Crystal	Symmetry	Case	Functional	Remark	Result	experiment
Bi₂MnSe₂Te₂	R3̄m	-	PW91	doubtful: it includes the strain energy of another functional's geometry	E_form -0.3 eV atom⁻¹	-
Al₄CuRu	R3̄m	(112̄0)-oriented surface, 8.2 Å thick	PBE	-	DOS within ~0.2 eV of E_F 0.471 states/eV per atom	-
ZrHfP₂I₂	Pm	-	PBE+D3(BJ)	-	ε_s 19	-
zinc-blende SiGe	F-43m	(110) surface, 15.9 Å film, hydrogen-capped	LDA	-	valence band maximum below the vacuum level 4.3 eV	-
VNb₂ScB₄	Amm2	(010)-oriented surface, 5.0 Å thick	MACE-MPA-0 (machine-learned potential)	-	specific surface energy 2.8 J/m2	-
zirconium monogermanide	P6₃/mmc	-	LDA	-	cell volume per atom 20 A^3/atom	-
K₂As₂SnS₆	P3̄	-	LDA	-	average high-frequency dielectric constant 6.560; directionally averaged long-wavelength refractive index 2.561	-
ZnK₄AsP	R3m	-	r2SCAN	doubtful: it includes the strain energy of another functional's geometry	E_form -0.6 eV atom⁻¹	-
AlGaO3	R3c	-	PBE0@PBE	-	calculated largest gap near E_F 6.569 eV; calculated ε(lowest unoccupied) − ε(highest occupied) 6.569 eV	AlGaO3 (alloy, R-3c): band gap = 6.45 eV (film, XPS energy-loss onset)
HfZrTi2N4	P-1	Bi substituting for Ti, 1 in 8	r2SCAN+SOC	-	DOS within ~0.4 eV of E_F 0.368 states/eV per atom	-
HfSeTe	-	point defect I_Te in a sheet, I doping level: 25%	PBEsol	-	vertical height h between the lowest and highest atoms 3.426 Å; avg. dopant–NN distance (3 neighbors) 2.925 Å; ΔA_atom/A_atom -0.621 %	-
hexagonal sodium carbonate	-	-	RPBE	-	calculated band-gap energy 3.7 eV	-
Al₃CuAg	P3m1	-	EAM (force field)	-	cell volume per atom 17 A^3/atom	-
hexagonal diamond Si	P63/mmc	(0001) surface, 15.9 Å film, hydrogen-capped	HSE06	-	valence band maximum below the vacuum level 4.9 eV	-
cubic rubidium borohydride	F4̄3m	(001)-oriented surface, 17.4 Å thick	PBE+D3	doubtful: it includes the strain energy of another functional's geometry	specific surface energy 0.2 J/m2	-
ZnMgF₄	Cmmm	point defect v_Mg×, 24-atom host supercell	LDA	-	mean outward NN displacement Δr around the defect 0.128 Å; displacement d_max of the most displaced host atom 0.159 Å	-
Au₅Pt	C2/m	(100)-oriented surface, 14.2 Å thick	PBE	-	DOS within ~0.2 eV of E_F 0.401 states/eV per atom	-
AlIn₂As₃	I4̄m2	(100)-oriented surface, 4.3 Å thick	PBE	-	valence band maximum below the vacuum level 5.2 eV	-
cadmium oxide	Fm3̄m	point defect v_O×, 32-atom host supercell	LDA	doubtful: the average over energy may be far from the value at the Fermi level itself, and can even change the other way	DOS within ~0.4 eV of E_F 0.041 states/eV per atom	-
alpha-SnO	P4/nmm	-	MACE-MPA-0 (machine-learned potential)	doubtful: it includes the strain energy of another functional's geometry	E_form -1.4 eV atom⁻¹	formation enthalpy = -285.8 kJ/mol (298 K)
BaSrAl8	C2/m	neutral Al vacancy (site 1 of 3), 30-atom cell, from the pure elements	PBE	-	defect formation enthalpy ΔH_f 1.3 eV	-
MoWO6	P4mm	-	MACE-MPA-0 (machine-learned potential)	doubtful: the cell and its end members may not have kept one structure	E_mix (ref. WO₃ and MoO₃, both P4/nmm) 6.585 meV/atom	-
Al₂PSb	P4̄m2	point defect Si_Al, sublattice concentration 1/16	PET-OMat-S (machine-learned potential)	-	substitutional energy 1.1 eV	-
fcc palladium	-	(110)-oriented surface, 4.1 Å thick	EAM (force field)	-	specific surface energy 1.5 J/m2	Pd (fcc, Fm-3m): mean surface energy = 2.1 J/m²